DFT results

## Ge1 Sb1 Ti1 [P4/nmm, no. 129], (100) slab, 3.7 Å film
DFT-PBE results
workfunction: 4.26 eV

## Ta2NbC3 [P-62m], (10-11) surface, 5.0 Å film
DFT-PBEsol results
workfunction: 4.84 eV

## Ni1 Pt1 Si2 [Pmn2_1, no. 31], (100) slab, 3.5 Å film
DFT-PBEsol results
workfunction: 4.58 eV

## Ga [Cmce], (010) surface, 7.7 Å film
PBE+rVV10L results
workfunction: 4.34 eV
measured: Ga (Cmce): work function = 4.2 eV (metallic)

## N3 Sc2 Y1 [Immm, no. 71], (001) slab, 4.9 Å film
DFT-r2SCAN results
workfunction: 3.52 eV

## hexagonal graphite (carbon), 2D sheet, 3 layers
DFT-r2SCAN results
remark: doubtful
workfunction: 4.32 eV
measured: C (graphene monolayer, P63/mmc): work function = 4.4 eV (monolayer, UPS)

## Pd (palladium), (311)-oriented film, about 10 Å thick, with Co for the outermost Pd
DFT-PBEsol results
workfunction: 4.63 eV

## ordered Ta0.5Nb0.5WMo [Amm2, no. 38], (010) slab, 9.0 Å film
DFT-PBE results
workfunction: 4.60 eV